Benchmark for RbAgUSe3 (Cmcm)

Volume. In the lab it is 28.27 Å³/atom (153 K, diffraction). Calculations give 28.42 Å³/atom with r²SCAN+rVV10 and 29.86 Å³/atom with PBE.